SCAN0 predicts that H4K2Mg (I4/mmm) has a calculated band-gap energy of 5.55 eV.

evGW@r²SCAN gives AlLiS2 (P63/mmc) a calculated band-gap energy of 3.86 eV.

DD-r²SCANH gives Mg5CdO6 (P4/mmm) a calculated band-gap energy of 4.30 eV.

DSH gives Sn2SeS (Pm) a calculated band-gap energy of 0.48 eV.

hybrid DFT (HSE06) gives brownmillerite In2O5Sr2 (-1% uniaxial strain along [001]) a calculated band-gap energy of 2.29 eV.

hybrid DFT (HSE06) gives t-HfO2 a calculated band-gap energy of 6.33 eV. Experiment gives HfO2 (phase not stated) a band gap of 5.8 eV (approximate value).

hybrid DFT (HSE06) gives BaCaMo2O8 (I-4) a calculated band-gap energy of 5.32 eV.

hybrid DFT (HSE06) predicts that Mg2Sc3AlO8 (R-3m) has a calculated band-gap energy of 6.11 eV.

WC gives AlFe2Ta (Fm-3m) (on the lattice of VFe2Al) a calculated band-gap energy of 0.31 eV.

hybrid DFT (HSE06) predicts that 3R-CuO2Y has a calculated band-gap energy of 3.98 eV. Experimentally, CuO2Y (phase not stated) has an optical gap of 3.5 eV.

r²SCAN0 gives RbAgO2 (Pmmm) a calculated band-gap energy of 3.36 eV.

M08-HX predicts that BaO (P63/mmc) (at 6 GPa) has a calculated band-gap energy of 4.93 eV. Experimentally, BaO (Fm-3m) at ambient pressure has a band gap of 3.8 eV.

HSEsol predicts that GePd2SiTi2 (R3m) has a calculated band-gap energy of 1.04 eV.

vdW-DF gives IO6PtRb (P312) (-0.8% biaxial strain in the (11-20) plane) a calculated band-gap energy of 0.91 eV.

DFT (PBEsol) predicts that ordered Rb2Te0.5Se0.5 (P4/mmm) has a calculated band-gap energy of 1.80 eV.

DFT (PBEsol) gives KSe (P-6m2) (on the lattice of RbSe) a calculated band-gap energy of 0.48 eV.

PBEsol+D3 predicts that InPS3 (Cmc21) has a calculated band-gap energy of 0.34 eV.

WC gives As2Mo3P (P-62c) a calculated band-gap energy of 0.00 eV.

DD-RSH-CAM gives KLi2S4Sb (I-42m) a calculated band-gap energy of 4.28 eV.

hybrid DFT (HSE06) gives MgSe (P3m1) a calculated band-gap energy of 3.63 eV. Experiment gives MgSe (zincblende, F-43m) a band gap of 4.0 eV.

DFT (r2SCAN) predicts that Nb3Pt2Ti3 (Pmm2) has a calculated band-gap energy of 0.00 eV.

HSE06+D3(BJ) predicts that 3R-MoSe2 (+1.5% uniaxial strain along [11-20]) has a calculated band-gap energy of 1.36 eV. In the lab, MoSe2 (3-layer polytype, R3m) shows an optical gap of 1.51 eV (nanostructure, 2 layers, photoluminescence).

hybrid DFT (HSE06) predicts that As2Na4Zn (R-3m) has a calculated band-gap energy of 1.20 eV.

mBEEF gives B6HfTa2 (P6/mmm) (on the lattice of Ta2NbB6) a calculated band-gap energy of 0.00 eV.

rVV10 gives NbSeSi (P4/nmm) a calculated band-gap energy of 0.00 eV.

DFT (r2SCAN) predicts that Al3Bi3GaP (Cm) has a calculated band-gap energy of 0.00 eV.

vdW-DF2 gives LaPt2Si (R-3m) a calculated band-gap energy of 0.00 eV.

DFT (LDA) gives Al3BGaP5 (R3m) (-2% biaxial strain in the (0001) plane) a calculated band-gap energy of 0.89 eV.

DD-RSH-CAM gives As4Se3 (Pnma) a calculated band-gap energy of 2.32 eV.

MS-PBEl predicts that Ge2LaMn2 (Fmmm) has a calculated band-gap energy of 0.00 eV.

hybrid DFT (HSE06) gives CdSeSn (P3m1) a calculated band-gap energy of 0.00 eV.

r²SCAN+D3(BJ)+SOC predicts that GeZn3 (Pm-3m) (on the lattice of Cu3Ge) has a calculated band-gap energy of 0.00 eV.